We ran GGA-PBE on FeZr(BO3)2 (R-3) and found that its net moment is 0.00 μB/atom. We ran r²SCAN+U on Rb4ScCr2F12 (Imma) and found that its net moment is 0.00 μB/atom. When Ti3Pb (P63/mmc) is calculated with r²SCAN, the net moment is 0.00 μB/atom. We ran r²SCAN on KCuMnF6 (P2/m) (remark: the magnetic order is undecided) and found that its net moment is 0.44 μB/atom. When Be3VN3 (P-6m2) is calculated with r²SCAN, the net moment is 0.00 μB/atom. When NiSn(BO3)2 (R-3) is calculated with r²SCAN (remark: the magnetic order is undecided), the net moment is 0.00 μB/atom. We ran r²SCAN+U on Mn2TiMoO6 (P1) and found that its net moment is 0.00 μB/atom. When AgTiTe2 (P-3m1) is calculated with optB86b-vdW (remark: the magnetic order is undecided), the net moment is 0.24 μB/atom. When Y2PtSn (P21/m) is calculated with r²SCAN, the net moment is 0.00 μB/atom. When Li2CuO2 (Immm) is measured, the saturation moment per atom is 0.198 μB (single crystal, in a saturating field, 1.45 K, pulsed-field magnetization to 60 T). When dilithium cuprate (Li2CuO2) (Immm) is calculated with GGA-PBE, the net moment is 0.00 μB/atom. We ran r²SCAN+rVV10 on TlI7 (P21/m) and found that its net moment is 0.00 μB/atom. When Mn2FeRh3Si2 (R3m) is calculated with r²SCAN, the net moment is 1.14 μB/atom.